Simulation summary

Task: estimate the r2SCAN result for the (30-31) surface plane of La-Zn compound LaZn5 (P6/mmm).
Answer: surface energy σ 1.17 J/m2

Q: What does r2SCAN give for the (21-30) surface plane of Hf-Zn-Ga compound HfZnGa (P-6m2)?
A: The surface energy σ is 1.70 J/m2.

Task: estimate the r2SCAN+rVV10 result for Ag2ZnSiS4 (Pc) (gap: HSE06, wavelength: 589, thickness: 500).
Answer: computed Kane parameter Ep for the transition across the lowest direct bandgap 1.77 eV

Task: estimate the r2SCAN+rVV10 result for Cd5Te4Se (P3m1).
Answer: computed lowest direct bandgap 0.77 eV
Experimentally, Cd5Te4Se (alloy, F-43m) has a band gap of 1.43 eV (photoluminescence).

Q: What does r2SCAN+U give for lithium nickel rhodium fluoride (LiNiRhF6) (P42nm)?
A: The maximum local magnetic moment is 1.75 Bohr magnetons, the μ_0M_s is 0.00 T and the energetic preference for ferromagnetism over the lowest-lying alternative ordering is -2 meV per magnetic atom.

Task: estimate the r2SCAN result for hafnium nickel silicide (HfNi2Si3) (I4/mmm).
Answer: min. mode Gruneisen parameter at Γ (wavenumbers over 50 cm⁻¹) 1.07, Grüneisen constant of the highest-wavenumber vibration at the Brillouin zone centre 1.72, slope of wavenumber versus pressure for the highest mode at the Brillouin zone centre 4.69 cm⁻¹ per GPa, frequency of the highest optical mode at q = 0 neglecting LO–TO splitting 482 1/cm, pressure coefficient of the highest-frequency Raman mode 4.69 cm⁻¹ per GPa and B (hydrostatic compression) 176 GPa

Q: What does r2SCAN+rVV10 give for the Sc-Zn-Al compound Sc3Zn2Al (Cmmm)?
A: The average volume per atom is 18.6 Å³/atom.

Task: estimate the r2SCAN+rVV10 result for rock-salt zirconium carbide (Fm-3m).
Answer: average volume per atom 13.0 Å³/atom
As measured, ZrC (Fm-3m) has a volume of 12.98 Å³/atom (298 K, diffraction).

Q: What does full matrix elements in PBEsol, on HSE06's bands give for strontium calcium oxide (SrCa4O5) (C2/m)?
A: The μe from full e–ph matrix elements is 78 cm² V⁻¹ s⁻¹.

Task: estimate the r2SCAN result for the (118) surface plane of W-Mo compound W3Mo4 (I4/mmm).
Answer: electron work function 3.95 eV

Q: What does Boltzmann equation in PET-MAD, on a structure that the potential relaxed and DFT didn't give for magnesium tungsten oxide (Mg3WO6) (R-3) (temperature: 300)?
A: The off-diagonal share of the lattice thermal conductivity at 300 K in an MLIP-based BTE calculation is 22.68 %, the relative weight of the four-phonon channel in the scattering of phonons that carry heat, from MLIP-based Boltzmann transport at 300 K is 6.9 %, the Λ at κ_cum/κL = 0.5 (MLP-based phonon BTE, 300 K) is 18.1 nm, the lattice thermal conductivity along the a axis at 300 K from the Boltzmann transport equation with a machine learning interatomic potential is 3.36 W/(m·K), the κ_lat along the b axis at 300 K from the phonon Boltzmann equation with a machine-learned potential is 3.36 W/(m·K) and the c-axis lattice thermal conductivity at 300 K from the Boltzmann transport equation with a machine-learned potential is 3.47 W/(m·K).

Q: What does Ziman's formula (on r2SCAN's electron-phonon coupling, with PBEsol's spin-orbit correction) give for hafnium niobium phosphide (HfNb2P) (Cmcm)?
A: The (1/ρ)(dρ/dT) of the phonon-limited resistivity at 300 K in r2SCAN with any SOC correction is 0.376 % per K.

Task: estimate the the Bethe-Salpeter equation for an X-ray absorption spectrum (on r2SCAN's bands) result for Cu2MgSiSe2S2 (Pmn21) (element: S).
Answer: BSE absorption cross-section at the first S K-edge peak 0.21 Mb

Q: What does r2SCAN give for the (110) surface plane of Zr-Co-Pb compound Zr2Co2Pb (P4/mbm)?
A: The surface energy σ is 1.58 J/m2.

Task: estimate the r2SCAN result for tin selenide (Sn5Se7) (C2/m).
Answer: average volume per atom 27.6 Å³/atom

Task: estimate the HSE06 result for zinc cobalt tantalum oxide (Zn2CoTa2O8) (C2/c).
Answer: formation enthalpy -2.30 eV atom⁻¹